Simulation summary

Compound, Space group, Case, lab value, Functional, Volume [Å³ per atom]
β-strontium cyanamide, -, -1.6% (0001) biaxial strain, "unstrained SrCN2 (R-3m): volume 17.12 Å³/atom (293 K, diffraction)", DFT (LDA), 16
zinc-blende GaP, F-43m, at 1 GPa, GaP (F-43m) at ambient pressure: volume 20.24 Å³/atom (diffraction), GFN1-xTB (tight binding), 22
bcc vanadium, -, external pressure of 12 GPa, V (Im-3m) at ambient pressure: volume 13.85 Å³/atom (diffraction), DFT-PBEsol, 12
rocksalt scandium mononitride, -, +2% uniaxial deformation along [001], unstrained ScN (Fm-3m): volume 11.39 Å³/atom (diffraction), PET-OMAD-S (machine-learned potential), 11